Task: estimate the SevenNet-0 (machine-learned potential) result for rhombohedral CsZn₂BO₃Cl₂ (space group R32) (ε_biax = -1.5% in the (0001) plane).
Answer: volume 23.7 Å³ per atom

Task: estimate the r²SCAN result for Ga$_3$SiCN$_3$ (space group Pm, No. 6).
Answer: volume 11.1 Å³ per atom

Q: What does r²SCAN give for Ba$_2$NiAgAs$_2$ (space group P$\bar{6}$m2, No. 187)?
A: The volume is 26.1 Å³ per atom.

Q: What does HSE06 give for V2AuCu (space group P4/mmm)?
A: The volume is 13.7 Å³ per atom.

Q: What does PBEsol give for AuHg$_2$BSe$_2$S$_2$ (space group Pmn2$_1$, No. 31)?
A: The volume is 21.7 Å³ per atom.

Task: estimate the PBEsol result for Pd$_6$In$_3$Tl$_2$Ga (space group Cmmm, No. 65).
Answer: volume 17.2 Å³ per atom

Q: What does HISS give for Sn2Ge7Si3 (space group P3m1)?
A: The volume is 23.6 Å³ per atom.

Task: estimate the optB86b-vdW result for In$_2$Al$_3$As$_2$Sb$_3$ (space group R3m, No. 160).
Answer: volume 29.4 Å³ per atom

Task: estimate the PBEsol result for Pb$_4$Cd$_2$SeS$_3$Te$_2$ (space group Cm, No. 8).
Answer: volume 26.4 Å³ per atom

Task: estimate the LDA result for NbTa$_2$ (space group Fd$\bar{3}$m, No. 227).
Answer: volume 18.0 Å³ per atom

Experimentally, ZnP2 (P43212) has a volume of 19.82 Å³/atom (diffraction).
Q: What does PBEsol give for ZnP$_2$ (space group Pna2$_1$, No. 33)?
A: The volume is 19.3 Å³ per atom.

In experiments on unstrained MoPt2 (Immm), the volume is 15.06 Å³/atom (diffraction).
Q: What does r²SCAN give for MoPt$_2$ (space group Immm, No. 71) (under uniaxial strain of -1.5% in the [100] direction)?
A: The volume is 15.0 Å³ per atom.

Task: estimate the LDA result for Cs$_4$TlBr$_5$ (space group I4, No. 79).
Answer: volume 41.9 Å³ per atom

Task: estimate the MACE-MPA-0 (machine-learned potential) result for Sr$_2$Sb$_2$O$_2$S$_3$ (space group C2/m, No. 12).
Answer: volume 22.6 Å³ per atom

When ZrSiO4 (I41/amd) is measured, the volume is 10.88 Å³/atom (diffraction).
Task: estimate the PET-OMat-S+D3(BJ) (machine-learned potential) result for ZrSiO$_4$ (space group I$\bar{4}$m2, No. 119).
Answer: volume 11.5 Å³ per atom

Task: estimate the r2SCAN+rVV10 result for Ga$_9$NAs$_8$ (space group P31m, No. 157) ((10$\bar{1}$0) biaxial strain, ε = +0.8%).
Answer: volume 21.2 Å³ per atom

Task: estimate the HISS result for La$_2$OsPd (space group Amm2, No. 38).
Answer: volume 24.2 Å³ per atom

Q: What does r2SCAN+rVV10 give for CsKLiBi (space group R3m, No. 160)?
A: The volume is 42.1 Å³ per atom.

Task: estimate the PET-MAD-S 1.6 (machine-learned potential) result for RbNaCa2P2 (space group P4mm).
Answer: volume 30.6 Å³ per atom

In experiments on CsO3I (R3m), the volume is 20.37 Å³/atom (296 K, diffraction).
Task: estimate the PBEsol result for CsO3I (space group R3m).
Answer: volume 19.5 Å³ per atom

Q: What does PET-OMAD-S+D3(BJ) (machine-learned potential) give for SrCaBi$_4$O$_8$ (space group Cm, No. 8) ((100) biaxial strain, ε = -1.2%)?
A: The volume is 15.9 Å³ per atom.

Task: estimate the r²SCAN result for CdIn$_2$SiO$_6$ (space group R$\bar{3}$, No. 148).
Answer: volume 11.4 Å³ per atom

Q: What does PET-OMat-S (machine-learned potential) give for CdZn2S3 (space group Cc) (at 4 GPa)?
A: The volume is 20.8 Å³ per atom.

Task: estimate the PBEsol result for Ta$_3$Co$_3$Rh$_2$ (space group Amm2, No. 38).
Answer: volume 13.7 Å³ per atom